Calculated properties

Calculations on cubic SrTiO3 (Pm-3m) (+1.5% biaxial strain in the (111) plane) with PBEsol yield a cell parameter a of 3.923 Å, a ρ of 5.048 g/cm3, an average nearest-neighbor distance ⟨d_NN⟩ of 2.120 Å, a minimum first-shell coordination distance d_min of Sr of 2.752 Å, a maximum distance from Sr to its first-shell neighbors of 2.796 Å and a strain along the (111) plane normal of -0.931 %. In the lab, unstrained SrTiO3 (Pm-3m) shows a density of 5.1 g/cm³ (synthetic, specific gravity). In the lab, unstrained SrTiO3 (cubic perovskite, Pm-3m) shows a = 3.905 Å (single crystal, XRD).